Simulation summary

At the r2SCAN level, Fe$_{2}$Ru$_{9}$Cu (P4/mmm) (remark: doubtful) shows a unit cell dimension a of 3.759 Å, a unit cell dimension c of 11.28 Å, a ρ of 11.31 g cm⁻³ and a mean NN distance of 2.640 Å.
At the HSE06 level, LaSH (P$\bar{6}$m2) shows a unit cell dimension a of 3.995 Å, a unit cell dimension c of 3.936 Å, a ρ of 5.249 g cm⁻³, a mean NN distance of 2.548 Å, a min. H–1NN distance of 2.306 Å and a maximum first-shell H–neighbour separation r$_{max}$ of 2.306 Å.
At the PBEsol level, PtFe$_{4}$Ni$_{3}$ (C2) shows a unit cell dimension a of 5.068 Å, a unit cell dimension b of 10.14 Å, a unit cell dimension c of 4.369 Å, a ρ of 10.72 g cm⁻³, a mean NN distance of 2.458 Å and a conventional-cell β of 124.9 degrees.
At the r2SCAN level, CuGe$_{2}$P$_{3}$ (Cc) (at a pressure of 1 GPa) shows a unit cell dimension a of 6.510 Å, a unit cell dimension b of 11.30 Å, a unit cell dimension c of 6.523 Å, a ρ of 4.422 g cm⁻³, a mean NN distance of 2.259 Å and an average distance from the P site to its 4 nearest neighbors of 2.308 Å. Measurements on CuGe2P3 (phase not stated) at ambient pressure find a density of 4.318 g/cm³.
According to r2SCAN, NiAs-type titanium monosulphide (at a pressure of 3 GPa) has a unit cell dimension a of 3.241 Å, a unit cell dimension c of 6.390 Å, a ρ of 4.566 g cm⁻³, a mean NN distance of 2.460 Å and an average distance from the S site to its 6 nearest neighbors of 2.460 Å. Experimentally, TiS (P63/mmc) at ambient pressure has a = 3.299, c = 6.38 Å (diffraction) and a density of 4.57 g/cm³ (x-ray).
At the PBEsol level, a two-dimensional crystal of As$_{5}$P shows a unit cell dimension a of 3.646 Å, a unit cell dimension b of 13.12 Å, a mean NN distance of 2.415 Å, a vertical height h between the lowest and highest atoms of 2.602 Å, a min. As–1NN distance of 2.337 Å and a maximum first-shell As–neighbour separation r$_{max}$ of 2.496 Å.
According to HSE06+D3, CS2 (Cmce) (at 0.5 GPa) has a unit cell dimension a of 6.383 Å, a unit cell dimension b of 5.430 Å, a unit cell dimension c of 9.234 Å, a ρ of 1.580 g cm⁻³, a mean NN distance of 1.542 Å and a min. C–1NN distance of 1.542 Å. When CS2 (Cmce) is measured, a = 6.344, b = 5.524, c = 8.997 Å (single crystal, 143 K, single-crystal X-ray diffraction, on the paper's own axes). When CS2 (Cmce) at ambient pressure is measured, the density is 1.554 g/cm³.
According to r2SCAN, Mg$_{2}$Hf$_{2}$SbAs (Cmcm) (biaxially strained by +0.5% in the (001) plane) has a unit cell dimension a of 6.021 Å, a unit cell dimension b of 14.50 Å, a unit cell dimension c of 5.975 Å, a ρ of 7.670 g cm⁻³, a mean NN distance of 2.835 Å and a min. Mg–1NN distance of 2.803 Å.